Compound, Symmetry, System, Functional, Remark, Result, measured
Na12Co4GeO4(CO3)4(PO4)3, "P1, #1", -, r2SCAN+U, -, ΔE_f -2.0 eV per atom, -
LiZr2(AsO4)3, "R-3c, #167", -, r2SCAN+rVV10, -, mean atomic volume 15 A^3/atom, -
Ga5As3Te3, Cm, -, r²SCAN, -, G 33 GPa; Young's modulus 80 GPa, -
Sr3MgZr4(AsO4)8, "Cm, #8", (100) face, r²SCAN, -, γ_surf 0.6 J m-2, -
LaAu4In2, "I4/mmm, #139", (001) face, r²SCAN, -, γ_surf 0.8 J m-2, -
NaNb3O8, Ibam, -, r²SCAN, -, depth of the in-gap state of the self-trapped hole 1.49 eV; hole self-trapping energy 0.42 eV; depth of the small hole polaron state localised on oxygen 1.49 eV, -
NdCuIn, "P-62m, #189", -, r²SCAN, 4f moments left out, magnetic moment per atom 0.0 Bohr magnetons per atom, -
Ca3Hf2O7, "Ccce, #68", -, HSE, -, calculated bandgap 5.5 eV, -
ZnBe3O4, "I-42m, #121", N interstitial defect (N_{i}), r²SCAN, -, binding energy (BE) of one additional N atom -5.56 eV; V(host + one N atom) − V(host) 10.2 Å3; change in the cell's net magnetic moment due to a single nitrogen interstitial 1 μB, -
ScTeSe, "P-1, #2", -, HSE, -, calculated bandgap 0.5 eV, -
La2Pd2O7, "Fd-3m, #227", -, DD-r2SCANH with spin-orbit coupling, -, calculated bandgap 1.8 eV, -
Er2InTe, "R-3m, #166", elements: metals, r²SCAN, -, ΔE for the lowest-energy site swap of two unlike atoms 0.70 eV, -
EuBr3, "Cmcm, #63", (010) face, r2SCAN+rVV10, -, γ_surf 0.1 J m-2, -
zircon-type ZrSiO4, -, start: r²SCAN, GW (G0W0@r2SCAN), -, calculated bandgap 7.3 eV, band gap 7.1 eV (estimate from synchrotron-excited luminescence spectra)
Ag8Bi7TiF32, "I4/mmm, #139", -, r2SCAN0, -, ΔE_f -2.2 eV per atom, -
CsGaP, "Immm, #71", -, HSE, -, "calculated smallest direct band-gap energy E_g,dir 1.17 eV; calculated band-gap energy (incl. SOC) 0.26 eV", -
MgC2, "P4_2/mnm, #136", -, r²SCAN, -, mean atomic volume 13 A^3/atom, -
Sn4P3, "R-3m, #166", (0001) face, r2SCAN+rVV10, -, work function Φ 4.7 eV, -
Ga4GeSb2Te, "I-42m, #121", (102) face, band alignment in G0W0 (on r2SCAN's bands), -, "G0W0 ionization potential 5.25 eV; E_vac − E_CBM (G_0W_0) 4.35 eV; hole barrier height Φ_h from CdTe (G0W0, most stable facet) -1.04 eV; lower of the electron and hole barriers from CdTe (G0W0) -1.04 eV; electron injection barrier from CdTe at the most stable face (G0W0) 0.14 eV", -
CsCl-type LaZn, -, -, r²SCAN, -, magnetic moment per atom 0.0 Bohr magnetons per atom, -
AlTaO4, Pbcn, interstitial Ni, "the study of a defect (r2SCAN, against HSE06's band edges)", -, "defect formation energy at mid-gap under the most favorable growth conditions 0.76 eV; formation energy of the interstitial with the Fermi level at midgap, referenced to the pure element 0.76 eV", -
Ba8Sr7Bi8In8RhO48, "P1, #1", -, B3LYP, -, mean atomic volume 15 A^3/atom, -
UCo3Si2, "C2/m, #12", (001) face, GGA-PBEsol, -, work function Φ 3.8 eV, -
Cu4TeS3, "P3m1, #156", -, r²SCAN, -, ρ 5.35 g/cm³; formation energy with respect to competing phases 34 meV atom⁻¹; cohesion energy 3.55 eV per atom; electronic DOS g(E_F) 0.30 per eV per atom, -